First-principles data

* Bi2Al4O9 (space group Pbam), gap: G0W0, wavelength: 248, period: 100, width: 30, height: 150: r2SCAN with the gap of G0W0@r2SCAN, with independent particles film n at 248 nm 2.19, 248 nm k value of the film 0.00
* KAuSn (space group C2/m): DFT-r2SCAN bulk modulus B 25 GPa
* zinc-blende MgTe: DFT-HSE06 theoretical direct band gap 3.27 eV, theoretical band-gap energy (incl. SOC) 2.99 eV; vs observed: band gap = 3.6 eV, band gap = 3.67 eV (2 K)
* orthorhombic Ca2Si (space group Pnma): DFT-r2SCAN D_calc 2.18 g/cm3, decomposition energy (negative if stable) -43 meV/atom, cohesion energy 3.49 eV atom⁻¹; vs observed: density = 2.12 g/cm³ (X-ray density)
* monoclinic K₃AlO₃ (space group C2/m): r2SCAN, harmonic lowest zone-centre optical mode frequency calculated with r2SCAN (negative if imaginary) 67 cm^-1, highest q = 0 phonon frequency from the analytic part of the r2SCAN dynamical matrix 760 cm^-1, minimum r2SCAN phonon frequency at cell-doubling zone-boundary points (negative if imaginary) -14 cm^-1, highest frequency in the r²SCAN phonon dispersion 810 cm^-1
* NiO (space group Fm-3m): r2SCAN+U formation enthalpy -1.23 eV atom⁻¹; vs observed: formation enthalpy = -239.7 kJ/mol (298 K, Kubaschewski thermochemical tables)
* monoclinic Ag₂MgGeS₄ (space group Pc), temperature: 300: DFT-r2SCAN c-axis lattice thermal conductivity at 300 K from the Boltzmann transport equation with r2SCAN 0.65 W/m·K
* cubic ZrAs (space group Fm-3m): DFT-r2SCAN cell volume per atom 20.3 A^3/atom; vs observed: ZrAs (P63/mmc): volume = 20.16 Å³/atom (diffraction)
* hexagonal Er₅Al (space group P-62m): r2SCAN+rVV10 bulk modulus B 48 GPa
* trigonal Rb₂Cd₂Si₂O₇ (space group P-31m), (10-11)-oriented surface: r2SCAN+rVV10 surface energy per unit area 0.86 J m⁻²
* K2TiHF7 (space group P21/m): r2SCAN+U+rVV10 bulk modulus B 24 GPa
* MgCuAs (space group Pnma): DFT-r2SCAN D_calc 5.56 g/cm3, decomposition energy (negative if stable) 13 meV/atom, cohesion energy 3.26 eV atom⁻¹
* Zr (space group Fm-3m): DFT-r2SCAN ρ(300 K) for 8 nm × 8 nm wire (r2SCAN, SOC-corrected where applicable) 39.8 micro-ohm cm, τ_Drude(300 K) 3.4 fs, Ziman resistivity ρ_e-ph at T = 77 K (r²SCAN plus SOC correction, if any) 6.66 micro-ohm cm, plasma energy ħω_p (r2SCAN) 6.54 eV, phonon-limited TCR at 300 K (r2SCAN, including any SOC correction) 0.348 % per K, ratio of worst-direction to best-direction resistivity in r2SCAN, after any SOC correction 1.00
* hexagonal NbCrSi (space group P-62m), (10-11)-oriented surface: DFT-r2SCAN E_vac − E_F 3.79 eV
* face-centered cubic Sm, (111)-oriented surface: DFT-r2SCAN surface energy per unit area 0.95 J m⁻²
* NiAs-type CrSb (space group P6₃/mmc): r2SCAN, for the best-conducting or the mean polarisation (remark: above a zero of ε1 at 0.98 eV that is too damped to count) E_pl of the lowest plasmon mode (best-conducting or average polarization) 16.97 eV
* cubic Zn₄OS₃ (space group P-43m), temperature: 300, carriers: holes, doping: 19: AMSET in r2SCAN p-type carrier mobility at 300 K computed with AMSET 25 cm²/(V s), AMSET thermopower at 300 K for 10¹⁹ cm⁻³ hole doping 402 uV/K, maximum p-type power factor at 300 K from AMSET 29.3 μW/(cm K²)
* orthorhombic Sc₂S (space group Pnma), wavelength: 633, thickness: 10: DFT-r2SCAN average C_abs/V of a small sphere in water (λ = 400–700 nm) 23.4 μm² per μm³, average C_abs/V of a small sphere in water (λ = 700–1350 nm) 7.4 μm² per μm³, average interband ε_2 from 800 to 2500 nm 29.6
* pyrochlore Y₂V₂O₇: r2SCAN+U D_calc 5.20 g/cm3, decomposition energy (negative if stable) 40 meV/atom
* orthorhombic TiGeO₄ (space group Cmmm): r2SCAN+U+rVV10 formation enthalpy -2.61 eV atom⁻¹
* orthorhombic SrCaSi (space group Pnma), (101)-oriented surface: r2SCAN+rVV10 surface energy per unit area 0.85 J m⁻²
* TbZnSbO (space group P4/nmm): DFT-r2SCAN (remark: 4f moments left out) net spin moment 0.00 Bohr magnetons per atom
* monoclinic Al₁₀Si₂O₁₉ (space group Pm): r2SCAN+rVV10 κ_L along a at 300 K (BTE, r2SCAN) 7.55 W/m·K, κ_lat,b (300 K, BTE, r2SCAN) 33.71 W/m·K, c-axis lattice thermal conductivity at 300 K from the Boltzmann transport equation with r2SCAN 7.06 W/m·K, phonon mean free path at 50% cumulative lattice thermal conductivity at 300 K (BTE, r2SCAN) 27.1 nm, average LTC at 300 K excluding isotope scattering, from r2SCAN Boltzmann transport calculations 16.15 W/m·K, four-phonon contribution to the total scattering rate of heat-carrying phonons at 300 K (BTE, r2SCAN) 8.6 %
* tetragonal Li₂HgSnTe₄ (space group I-42m): DFT-r2SCAN D_calc 5.31 g/cm3, decomposition energy (negative if stable) -8 meV/atom, cohesion energy 2.57 eV atom⁻¹
* rhombohedral Sc₆VO₁₂ (space group R-3), (0001)-oriented surface: DFT-r2SCAN E_vac − E_F 6.56 eV
* trigonal HgCrTeO₆ (space group P312): DFT-r2SCAN D_calc 7.06 g/cm3, decomposition energy (negative if stable) 24 meV/atom, cohesion energy 3.85 eV atom⁻¹
* tetragonal Er₂Be₂SiO₇ (space group P-42₁m), (111)-oriented surface: DFT-r2SCAN (remark: may be polar) surface energy per unit area 1.71 J m⁻²
* monoclinic Y₃Te₂S₂ (space group C2/m): G0W0@r2SCAN hot-electron lifetime at 2 eV (G0W0) 3.6 fs, inelastic mean free path of electrons at 2 eV from one-shot GW 1.2 nm, inelastic mean free path of electrons at 5 eV from one-shot GW 0.7 nm, inelastic lifetime τ of 2 eV holes in the G0W0 approximation 15.0 fs, hole IMFP at 2 eV (G0W0) 4.0 nm
* rhombohedral AgZn₃V₄O₁₂ (space group R-3): r2SCAN+U shear modulus of elasticity 105 GPa, elastic modulus (E) 270 GPa
* 1T-CrSe₂: r2SCAN+rVV10 net spin moment 0.77 Bohr magnetons per atom
* orthorhombic YAlO₃, (121)-oriented surface: r2SCAN+rVV10 surface energy per unit area 1.90 J m⁻²
* trigonal Ta₃W₂Os (space group P-3m1), spin-orbit: if heavy: Ziman's formula (on r2SCAN's electron-phonon coupling, with PBEsol's spin-orbit correction) phonon-limited TCR at 300 K (r2SCAN, including any SOC correction) 0.365 % per K